Computed values

La3Fe2H13 (R3m) by r2SCAN meta-GGA -> ρ_calc 4.58 g/cm³, energy relative to competing phases -2 meV atom⁻¹, E_coh 3.34 eV atom⁻¹
layer of GaInAsSb on −1%-strained GaInAs2, starting with the cation plane by VASP (LAK) (remark: positive if it keeps its carrier in the second material) -> valence-band offset ΔEv -0.536 eV, ΔEc -0.0349 eV
PbZnF6 (R-3) by r2SCAN+rVV10 -> ρ_calc 6.07 g/cm³, energy relative to competing phases -22 meV atom⁻¹, E_coh 3.58 eV atom⁻¹
Li2Cd3Cl8 (R-3m) by r2SCAN+rVV10 -> volume 23.5 Å3/atom
Si: the Si(001) surface with 1 Br, 1 Cl and 2 H added, structure cc0c62 by our DFT code (PBEsol) -> energy difference ΔE with respect to the starting configuration -2.10 eV
Cs2YbI2Br2(112) surface (I4/mmm) by r2SCAN+rVV10 (remark: may be polar) -> surface energy 0.39 J/m2
BaOs2B2 (Fddd) by r2SCAN meta-GGA -> formation energy -0.12 eV atom⁻¹
KInClF3 (Cmcm) by r2SCAN+rVV10 -> electron density-of-states effective mass 0.64 m0, electron effective mass in the lightest direction 0.51 m0, largest principal value of the conduction-band effective mass tensor 0.89 m0, vertical energy gap from the conduction band edge to the next band up 1.78 eV, hole density-of-states effective mass 16.39 m0, lowest hole effective mass in any crystal direction 2.13 m0
Cs2PdF4 (I4/mmm) by HSE06 hybrid DFT -> theoretical smallest valence-to-conduction band separation at the same k-point 4.61 eV
HgS2O7(010) surface (C2/c) by HSE06, with the vacuum from r2SCAN+rVV10 -> IP_HSE06 10.02 eV, E_vac − E_CBM (HSE06, most stable face) 6.00 eV
SmAlO3 (Imma) by r2SCAN meta-GGA -> formation energy -3.62 eV atom⁻¹ [experiment: SmAlO3 (perovskite, Pnma): formation enthalpy = -1790 kJ/mol (298 K)]
SiC: 4H-SiC with 1 N and 1 H added, structure 77da3e by our DFT code (PBEsol) -> energy difference ΔE with respect to the starting configuration -0.27 eV
Ta2Se (P4/nmm) by DFT (PBE) -> volume 20.3 Å3/atom [experiment: volume = 18.67 Å³/atom (diffraction)]
Cd-ZIF with CH3 at the 2-position and H at the 4- and 5-positions of the linker by our DFT code (PBE-D4) -> bulk modulus 5.44 GPa, relative static permittivity εr(0) 2.10, mass density (ρ) 0.923 g/cm³
Ac2SbTe(10-14) surface (R-3m) by r2SCAN meta-GGA -> hydrogen adsorption energy E_ads using this trial's XC functional 0.22 eV, adsorption energy of CO calculated with this run's functional -0.61 eV, atomic hydrogen adsorption energy minus CO adsorption energy from the attempt's density functional 0.83 eV
TaSbO5 (P-1) by DD-r2SCANH with spin-orbit coupling -> bandgap difference (lowest direct − fundamental, DD-r2SCANH) 0.15 eV
germanium containing 10^20.35 gallium atoms per cm³, grown in a 10^−1 bar hydrogen atmosphere at 400 °C and then heat-treated at 300 °C by our DFT code (r2SCAN) (remark: in holes, at the solubility limit) -> log₁₀ of the upper limit on doping in cm⁻³ 20.58
Al2O3: α-Al2O3 with 2 N added and 1 O removed, in charge state −2, structure b51ce0 by our DFT code (PBEsol) -> energy difference ΔE with respect to the starting configuration 0.03 eV
Sr2BiGaO6 (R-3) by r2SCAN meta-GGA (remark: no self-trapped carrier was found) -> electron self-trapping energy 0.00 eV
Ba3SrO4 (Pm-3m) by r2SCAN meta-GGA -> volume 20.4 Å3/atom
Tl2AgPS4 (C222) by rev-vdW-DF2 -> ρ_calc 5.95 g/cm³, energy relative to competing phases 23 meV atom⁻¹
Rb4PbO4 (P-1) by r2SCAN meta-GGA -> formation energy -1.36 eV atom⁻¹
RuP (Pnma) by r2SCAN meta-GGA -> ρ_calc 8.13 g/cm³, energy relative to competing phases -25 meV atom⁻¹, E_coh 5.47 eV atom⁻¹, DOS at EF 0.20 per eV per atom [experiment: density = 8.194 g/cm³ (x-ray)]
YUO4 (P4/mmm) by r2SCAN meta-GGA -> formation energy -3.77 eV atom⁻¹
m-HfO2 with 1 C and 2 F atoms added (configuration 485142) by our DFT code (PBEsol) -> energy difference ΔE with respect to the starting configuration -2.99 eV
epsilon-Zn(OH)2 by r2SCAN meta-GGA -> volume 10.5 Å3/atom [experiment: volume = 10.65 Å³/atom (50 K, diffraction)]
Mo2SeS3 (P3m1) by HSE06 hybrid DFT -> theoretical smallest valence-to-conduction band separation at the same k-point 1.61 eV
Cd2SF2 (P-3m1), (01-12) surface by r2SCAN+rVV10 -> surface energy 0.71 J/m2
Zn2GaSe3I (P1) by r2SCAN+rVV10 -> formation energy -0.73 eV atom⁻¹
Nb4N5 (I4/m) by r2SCAN, with faces that PET-OMat relaxed and DFT didn't -> E_f of a 5 nm particle (ML-relaxed slabs, no DFT relaxation) -1.119 eV atom⁻¹
Mn3Ni4Sb3 (P3m1) by r2SCAN meta-GGA -> volume 15.8 Å3/atom
TaOF3 (Cmcm) by HSE06 hybrid DFT -> theoretical Eg 4.85 eV